Q: What does hybrid DFT (HSE06) give for CaNb2O6 [C2/m] (on the lattice of CaV2O6)?
A: The computed smallest direct gap is 5.565 eV.

In the lab, unstrained Li2O (Fm-3m) shows a volume of 8.23 Å³/atom (diffraction).
Q: What does rigid-ion Morse (force field) give for antifluorite lithium oxide (under biaxial strain of -4.5% in the (110) plane)?
A: The volume is 7.8 Å³ per atom.

Q: What does HSE03 give for intermetallic NbIrRhPt [Pmmm]?
A: The density of states within about 0.2 eV of the Fermi level is 0.525 states/eV per atom and the mean Fermi velocity is 4.585 10⁵ m/s.

Task: estimate the HSE06+D3 result for S2Se4Sn3 [P-3m1].
Answer: lowest optical phonon at the zone centre (negative if imaginary) 18.23 cm⁻¹

Q: What does DD-PBE0 give for YAlO3 [R32]?
A: The computed smallest direct gap is 6.927 eV.

Q: What does PET-OMat-S+D3(BJ) (machine-learned potential) give for silicon carbide (SiC) [Cmmm] (under biaxial strain of +0.8% in the (001) plane)?
A: The energy relative to the unstrained cell is 1.657 meV/atom and the mean in-plane stress, positive in tension is 2.231 GPa.

Task: estimate the DFT (PBEsol) result for intermetallic Mg4Al [I4/m].
Answer: resistivity times mean free path, ρλ (along c) 8.818 10⁻¹⁶ Ω m²

Task: estimate the r2SCAN-L result for dicobalt silicide (Co2Si) [Fm-3m].
Answer: density of states within about 0.4 eV of the Fermi level 1.418 states/eV per atom

Q: What does DFT-LDA give for intermetallic SrCuAg [P-6m2]?
A: The volume is 22.2 Å³ per atom.

Q: What does rVV10 give for Br5ClGe2Sr [Cm]?
A: The hole mass (harmonic mean over directions) is 1.487 m_e and the highest zone-centre vibration of the computed cell is 185.3 cm⁻¹.

Q: What does MACE-MPA-0+D3(BJ) (machine-learned potential) give for AlSSbSi [P3m1]?
A: The shear modulus (Hill average) is 12.35 GPa, the Young's modulus (Hill average) is 32.92 GPa, the elastic constant C11 is 73.21 GPa, the elastic constant C12 is 24.89 GPa, the elastic constant C13 is 23.31 GPa and the elastic constant C33 is 32.15 GPa.

Q: What does MS1 give for AlB2-type titanium diboride [P6/mmm] (-2.25% uniaxial deformation along [11-20], cell otherwise fixed)?
A: The density of states within about 0.2 eV of the Fermi level is 0.131 states/eV per atom, the energy relative to the unstrained cell is 9.604 meV/atom and the uniaxial stress, positive in tension is -16.11 GPa.

Q: What does rVV10 give for AlBiCl6 [P312]?
A: The lowest optical phonon at the zone centre (negative if imaginary) is 11.77 cm⁻¹.

Task: estimate the DFT (PBEsol) result for intermetallic Bi8PdRh3 [C2/m] (remark: doubtful: the cell and its end members may not have kept one structure).
Answer: energy of mixing from Bi2Pd and Bi2Rh in the I4/mmm structure -13.02 meV/atom

Q: What does AM05 give for intermetallic LaNiBi [F-43m]?
A: The computed band gap is 0.40 eV.

Task: estimate the DFT (PBEsol) result for PbBiVO5 (lead bismuth vanadium oxide) [P-1] (at 2.5 GPa).
Answer: volume 14.7 Å³ per atom